1. ZnMnSi2O6 (C2/c): r²SCAN energy of formation -2.5 eV per atom
2. beta-manganese orthogermanate: r²SCAN largest atomic moment 4.18 μB, magnetisation 0.00 T, lead of parallel spins over the best other order -75 meV per magnetic atom
3. cubic FeCo3 (Pm-3m, cubic): r2SCAN+DMFT at 600 K with a fixed double counting resistivity's change with a tenth of the assumed scattering rate 31 %, paramagnet's power factor at 600 K by DMFT 2.6 μW/(cm K²), paramagnet's electronic thermal conductivity at 600 K by DMFT 38.1 W/(m K)
4. CuAl2-type Ta2Ni: r²SCAN volume 15 Å³ per atom [measured: volume 15.55 Å³/atom (diffraction)]
5. orthorhombic La4SiO2 (Cmcm, orthorhombic): r2SCAN+rVV10 shear modulus 43 GPa, Young's modulus 110 GPa
6. triclinic K3BiO4 (P-1, triclinic): HSE06, with r2SCAN's spin-orbit correction calculated band gap in the photodiode 2.95 eV
7. rhombohedral Ag3Se4Cl (R3m, rhombohedral): HSEsol, of the electrons alone, at long wavelengths birefringence 0.349, refractive index 2.481
8. tetragonal Zn2SnGeP4 (I-4, tetragonal): HSE net moment 0.0 μB per atom
9. monoclinic NaTl3Te2 (C2/m, monoclinic): phonons at Γ and the response to a field (r2SCAN+rVV10) static permittivity, as AMSET was given it 18.1, polar phonon's effective energy 12 meV
10. SmPtSn (P-62m): r²SCAN (remark: 4f moments left out) net moment 0.0 μB per atom
11. Zr3N2 (R-3c): vdW-DF-cx calculated band gap 0.0 eV
12. rhombohedral Nd2SBr2 (R-3m, rhombohedral): rev-vdW-DF2 volume 29 Å³ per atom
13. rhombohedral Sc8N5 (R-3m, rhombohedral): r²SCAN energy of formation -1.7 eV per atom
14. tetragonal copper aluminum telluride (CuAlTe2) (I-42d, tetragonal): r²SCAN (remark: without LO-TO splitting) top optical phonon 320 cm⁻¹
15. tetragonal Na2HgGeO4 (I-4, tetragonal): r²SCAN bulk modulus 70 GPa
16. monoclinic neodymium disilicate (Nd2Si2O7) (C2/m, monoclinic): r²SCAN volume 14 Å³ per atom [measured: Nd2Si2O7 (P212121): volume 13.84 Å³/atom (diffraction)]